Computed values

We ran HSE06+D3(BJ) on C3H5N3O8 (space group Cmc2_1) (-1.5% biaxial (001) strain at constant perpendicular cell length) and found that its computed band gap is 5.57 eV.
When Sr2CaHf3O9 (space group Pm) is calculated with LDA, the computed band gap is 4.14 eV.
When WCu3 (space group Fm-3m) (biaxial ε_∥ = -1.2%, (001) plane) is calculated with PBEsol (remark: doubtful: the average over energy may be far from the value at the Fermi level itself, and can even change the other way), the density of states within about 0.2 eV of the Fermi level is 0.590 states/eV per atom.
We ran GFN1-xTB (tight binding) on 3R graphite (carbon) (+2.4% strain along [1-100], no Poisson relaxation) and found that its computed band gap is 0.00 eV. As measured, unstrained C (diamond, Fd-3m) has a band gap of 5.47 eV.
When Ta4AlPb (space group I422) is calculated with PET-OMAD-S (machine-learned potential), the lowest optical phonon at the zone centre (negative if imaginary) is 59.97 cm⁻¹.
We ran PBEsol+DMFT on VPd5As (space group P4/mmm) and found that its largest lasting moment of a d shell in the paramagnet is 2.201 μB and its largest instantaneous moment of a d shell is 2.659 μB.
When Co2SbPO6 (space group Cmcm) is calculated with r2SCAN (remark: not the ground state), the density is 5.007 g/cm³, the mean distance to the nearest neighbour is 1.785 Å, the lattice constant a is 7.863 Å, the lattice constant b is 11.88 Å, the lattice constant c is 5.206 Å and the mean distance from the Co site to its 5 nearest neighbours is 2.044 Å.
We ran DD-r2SCANH on CrFCl2 (space group Immm) (+1% biaxial strain in the (001) plane) and found that its net moment is 0.75 μB/atom.
We ran PBEsol on Ga2B3N3P2 (space group I-4m2) (at 3 GPa) and found that its change in volume is -1.600 %.
When Pb2Sn4ZnCdTe8 (space group Fmmm) is calculated with PET-MAD-S 1.6 (machine-learned potential), the bulk modulus is 39 GPa.
When BaLuTe2Br (space group P4/mmm) is calculated with r2SCAN, the hole mass (harmonic mean over directions) is 0.383 m_e, the shear modulus (Hill average) is 21.71 GPa, the Young's modulus (Hill average) is 55.30 GPa, the elastic constant C11 is 84.27 GPa and the elastic constant C12 is 22.91 GPa.
When Ba2Zn2GeSn (space group P-6m2) (+3% uniaxial strain parallel to [0001]) is calculated with r2SCAN, the volume is 30.3 Å³/atom.
We ran SevenNet-l3i5 (machine-learned potential) on MgIr2Sn2 (space group P4/nmm) and found that its energy of formation is -0.16 eV/atom.
When ZnMgSe2 (space group Cm) (Cm configuration) is calculated with PBEsol, the volume is 24.3 Å³/atom.
We ran PBEsol on D022 VPt3 (biaxial ε_∥ = +1.5%, (100) plane) and found that its volume is 14.6 Å³/atom. In the lab, unstrained VPt3 (I4/mmm) shows a volume of 14.36 Å³/atom (diffraction).
When KScIn2Br6 (space group R3) (at 6 GPa) is calculated with LDA, the computed smallest direct gap is 2.317 eV.
When MgCdZnSnS4 (space group I-4) is calculated with PET-OMAD-S (machine-learned potential), the lowest optical phonon at the zone centre (negative if imaginary) is 45.38 cm⁻¹.
When Na2SnBrI3 (space group I4mm) (at 6 GPa) is calculated with r2SCAN (remark: doubtful: the k-mesh, or the interpolation on it, may be too coarse), the hole mass (harmonic mean over directions) is 0.059 m_e.
We ran PET-OMat-S (machine-learned potential) on HgCdSTe (space group R3m) (biaxial ε_∥ = +2%, (0001) plane) (remark: without LO-TO splitting) and found that its top optical phonon is 238 cm-1.
When C14H4O12 (space group P-1) is calculated with HSE06+D3(BJ) (remark: doubtful: it includes the strain energy of another functional's geometry), the energy of formation is -0.20 eV/atom.
We ran HSE06 on MnCo3Pd (space group Imm2) (biaxial ε_∥ = -2.4%, (010) plane) and found that its computed band gap is 0.00 eV.
We ran r2SCAN on Hf3SiO (space group Cmcm) (at 1.5 GPa) and found that its volume is 15.6 Å³/atom.
When Ir3AlB (space group R-3m) is calculated with MACE-MPA-0 (machine-learned potential), the bulk modulus is 228 GPa.
We ran rMS-RPBEl on dizirconium silicide (space group P-62m) (remark: doubtful: it includes the strain energy of another functional's geometry) and found that its energy of formation is -0.73 eV/atom. Experiment gives Zr2Si (tetragonal, I4/mcm) a formation enthalpy of -208.5 kJ/mol.
We ran r2SCAN+SOC on Cu3Ta13 (space group Amm2) (with the lattice vectors of Cu3Mo13) and found that its density of states within about 0.4 eV of the Fermi level is 0.763 states/eV per atom.
When Y3PtZn2 (space group P-3m1) is calculated with r2SCAN, the energy of formation is -0.73 eV/atom.
When TiMoN2 (space group P4/mmm) is calculated with MACE-MPA-0 (machine-learned potential), the shear modulus (Hill average) is 79.70 GPa, the Young's modulus (Hill average) is 218.4 GPa, the elastic constant C11 is 402.0 GPa, the elastic constant C12 is 305.8 GPa, the elastic constant C13 is 143.0 GPa and the elastic constant C33 is 534.5 GPa.
When an ultrathin sheet of Pt2SSe3 is calculated with PET-OMAD-S (machine-learned potential), the energy of formation is -0.38 eV/atom.
When Li2ThAs2 (space group P-3m1) is calculated with PBEsol, the lowest optical phonon at the zone centre (negative if imaginary) is 125.7 cm⁻¹.
When Co2Pt2Ni3Al7 (space group P4/mmm) is calculated with PBEsol, the volume is 12.3 Å³/atom.
When TlPbI2Br (space group Pmmm) (at 0.5 GPa) is calculated with PBEsol, the volume is 39.6 Å³/atom.
When C22H12Se4 (space group P-1) (on the lattice of C22H12S4) is calculated with HSE06+D3(BJ), the computed band gap is 2.10 eV.